Compound & Space group & lab value & Functional & Result \\
\hline
monoclinic Tl$_3$CuO$_2$ & C2/c, #15 & - & BEEF-vdW & calculated smallest direct gap 1.03 eV \\
orthorhombic Sr$_2$AgBiSe$_4$ & Cmmm, #65 & - & hybrid DFT (HSE06) & calculated smallest direct gap 2.10 eV \\
trigonal Rb$_2$TlPb$_3$F$_9$ & P31m, #157 & - & hybrid DFT (HSE06) & calculated smallest direct gap 5.47 eV; calculated energy gap including spin-orbit interaction 4.93 eV \\
cubic BaSbO$_3$ & Fm$\bar{3}$m, #225 & smallest direct gap 2.54 eV (breathing-distorted cubic perovskite, powder, 300 K, diffuse reflectance spectroscopy) & hybrid DFT (HSE06) & calculated smallest direct gap 2.70 eV \\
rhombohedral SrUO$_4$ & R$\bar{3}$m, #166 & - & hybrid DFT (HSE06) & calculated smallest direct gap 3.90 eV; calculated energy gap including spin-orbit interaction 3.37 eV \\
Sr3B2Se6 & Pnnm & - & r2SCAN+rVV10 & calculated smallest direct gap 2.71 eV \\
tetragonal HgICl & I$\bar{4}$m2, #119 & - & HSE06+D3 & calculated smallest direct gap 3.56 eV; volumetric mass density 5.88 g/cc \\
tetragonal Rb$_2$UZrO$_6$ & P4mm, #99 & - & hybrid DFT (HSE06) & calculated smallest direct gap 3.58 eV; calculated energy gap including spin-orbit interaction 3.26 eV \\
cubic NaLaS$_2$ & Fd$\bar{3}$m, #227 & - & DFT (r2SCAN) & calculated smallest direct gap 2.78 eV \\
Cs2LiYF6 & Fm-3m & - & hybrid DFT (HSE06) & calculated smallest direct gap 9.65 eV \\
SeO2 & P41 & - & r2SCAN+rVV10 & calculated smallest direct gap 3.78 eV \\
tetragonal SnI$_2$ & I4$_1$/amd, #141 & SnI2 (layered 2H-PbI2 type (1T) monolayer, P-3m1): band gap 2.9 eV (monolayer, film, scanning tunnelling spectroscopy) & r2SCAN+rVV10 & calculated smallest direct gap 1.15 eV \\
tetragonal ThNI & P4/nmm, #129 & - & hybrid DFT (HSE06) & calculated smallest direct gap 3.76 eV \\
NaCuTe & P63/mmc & - & hybrid DFT (HSE06) & calculated smallest direct gap 1.69 eV \\
rhombohedral K$_3$P$_{11}$ & R32, #155 & - & hybrid DFT (HSE06) & calculated smallest direct gap 2.65 eV \\
1T-Lu$_2$CCl$_2$ & - & - & hybrid DFT (HSE06) & calculated smallest direct gap 1.82 eV \\